First-principles data

We ran DFT (r2SCAN) on NaAg₂F₆ in C2/c and found that its B_0 is 47 GPa.
When Cr2CuAs2 in Immm is calculated with r2SCAN+rVV10, the E_form is -0.29 eV atom⁻¹.
We ran DFT (r2SCAN) on La2NiSn6 in Amm2 and found that its E_form is -0.57 eV atom⁻¹.
We ran DFT (r2SCAN) on Ti₈MnPd₃In₄ in P4/mmm and found that its B_0 is 112 GPa.
We ran DFT (r2SCAN) on YSiBO₅ in C2/c and found that its D_calc is 4.78 g/cc, its energy above the lowest-energy combination of other phases is 116 meV per atom and its cohesion energy is 6.78 eV atom⁻¹.
We ran DFT (r2SCAN) on CuHgFeS₃ in C2 and found that its shear modulus μ is 20 GPa and its E is 56 GPa.
We ran DFT (r2SCAN) on TiCr₂GaC₂ in P6₃/mmc and found that its B_0 is 175 GPa.
We ran DFT (r2SCAN) on CsK₂Si₂NH₄F₂₀ in P1 and found that its net spin moment is 0.00 μB per atom.
When PdO2 in P-3m1 is calculated with r2SCAN+U, the net spin moment is 0.00 μB per atom.
When Ba₂Ti₅O₉ in Pmm2 is calculated with r2SCAN+U, the E_form is -3.08 eV atom⁻¹.
We ran r2SCAN+rVV10 on Ag₃Ga₂P₃ in P4̄m2 and found that its E_form is -0.03 eV atom⁻¹.
We ran DFT (r2SCAN) on Zr₂VSi in Pbcm (remark: the magnetic order is undecided) and found that its net spin moment is 0.00 μB per atom.
We ran r2SCAN+rVV10 on BiCuSe2 in P3m1 and found that its net spin moment is 0.00 μB per atom.
We ran r2SCAN+D4 on FeVS₂Cl₂ in Cc and found that its cell volume per atom is 20.0 Å3/atom.
We ran DFT (r2SCAN) on CaIn₂O₂ in P3̄m1 and found that its E_form is -1.64 eV atom⁻¹.
We ran r2SCAN+U on ZnCoO₂ in P3m1 and found that its largest atom-resolved magnetic moment is 2.47 Bohr magnetons, its magnetization is 0.00 T and its energy by which FM order is favored over the best competing order is -46 meV per magnetic atom.
We ran r2SCAN+rVV10 on Pb3Se4 in C2/m and found that its cell volume per atom is 29.3 Å3/atom.
When a (001)-oriented Ge₄Se₃S surface in P1̄ is calculated with r2SCAN+rVV10, the surface energy γ is 0.25 J/m2.
We ran DFT (r2SCAN) on ScTi₃N₅ in Cm and found that its net spin moment is 0.00 μB per atom.
When VMoO5F in P1 is calculated with r2SCAN+rVV10, the shear modulus μ is 46.3 GPa and the E is 111 GPa.
When La₄Cu₃MoO₁₂ in P6₃/mmc is calculated with r2SCAN+U, the cell volume per atom is 15.0 Å3/atom. In experiments on La4Cu3MoO12 (Pm), the volume is 14.90 Å³/atom (153 K, diffraction).
When NaCo₂F₆ in P312 is calculated with r2SCAN+U, the largest atom-resolved magnetic moment is 3.15 Bohr magnetons, the magnetization is 0.00 T and the energy by which FM order is favored over the best competing order is -3 meV per magnetic atom.
We ran DFT (r2SCAN) on Be₇Si₂O₁₁ in P2₁ and found that its net spin moment is 0.00 μB per atom.
We ran DFT (r2SCAN) on LiScMg₂Cr₄Si₄ in P4mm and found that its E_form is -0.22 eV atom⁻¹.
When Ti₆V₆N₁₁ in C2/m is calculated with DFT (r2SCAN), the D_calc is 5.71 g/cc, the energy above the lowest-energy combination of other phases is 53 meV per atom, the cohesion energy is 6.31 eV atom⁻¹ and the Fermi-level density of states is 0.41 per eV per atom.
When Ni₂P₂O₆·10H₂O in Cm is calculated with r2SCAN+rVV10, the E_form is -1.25 eV atom⁻¹.
When Cs3Eu2Cl9 in P-3m1 is calculated with r2SCAN+rVV10, the E_form is -2.38 eV atom⁻¹.
When a (210)-oriented Ba₂Sr₂MnFeTaWO₁₂ surface in P4̄ is calculated with DFT (r2SCAN), the surface energy γ is 1.13 J/m2.
We ran DFT (r2SCAN) on RuB₄ in P4₂/nmc and found that its shear modulus μ is 209 GPa and its E is 513 GPa.
We ran DFT (r2SCAN) on Sn₂TcO₆ in Pbcn and found that its net spin moment is 0.00 μB per atom.
We ran DFT (r2SCAN) on CuGaSi2 in P-3m1 and found that its cell volume per atom is 17.4 Å3/atom.
We ran r2SCAN+rVV10 on Ag5BiSeS3 in P21 and found that its D_calc is 7.51 g/cc.